Calculated properties

Formula & Symmetry & Case & Method & Remark & Result & experiment \\
\hline
zinc-blende GaAs & F$\bar{4}$3m, No. 216 & (001) plane strained biaxially by +3% & PBE+D3(BJ) & - & strain-induced change in total energy 13.35 meV atom⁻¹; average of the two in-plane principal stresses (tension taken as positive) 2.924 GPa & - \\
TaVMoO$_8$ & Cm, No. 8 & (010) plane strained biaxially by -2.25% & DFT-PBEsol & - & length of lattice vector a 19.49 Å; length of lattice vector b 3.787 Å; c-axis lattice parameter 3.819 Å; mass density 5.372 g/cm³; mean nearest-neighbour (NN) spacing 1.790 Å; shortest Ta–neighbor distance in the first coordination shell 1.863 Å & - \\
wurtzite CdTe & P63mc & - & DFT-r2SCAN & - & volume per atom 35.4 Å^3/atom & CdTe (F-43m): volume = 34.01 Å³/atom (diffraction) \\
calcite-type InBO$_3$ & - & - & DFT-PBEsol & - & minimum optical phonon frequency ω$_{min}$ at the Γ point (imaginary modes negative) 149.5 1/cm; average electronic part of the relative permittivity 3.693; long-wavelength refractive index n$_∞$ averaged over polarisation directions 1.922; refractive index difference n$_e$ − n$_o$ -0.134 & refractive index = 1.7756 (at 589.3 nm, along c, minimum-deviation prism) \\
SrBaZr$_2$O$_6$ & P4/mmm, No. 123 & - & DFT-PBE & doubtful & direction-averaged hole mass m$_h$ (harmonic mean) 1.261 m_0 & - \\
BaPbZr$_2$O$_6$ & Pmm2, No. 25 & -0.5% uniaxial deformation along [010] & DFT-PBEsol & - & strain-induced change in total energy 0.272 meV atom⁻¹; uniaxial stress σ (positive in tension) -1.133 GPa & - \\
PbBrI & - & sheet & HSE06@PBE & doubtful & ionisation energy 7.21 eV & - \\
BaSrTi$_2$O$_6$ & P4mm, No. 99 & (001) plane strained biaxially by +1.5% & DFT-PBEsol & without LO-TO splitting & highest-frequency Γ mode without LO–TO splitting 743 1/cm & - \\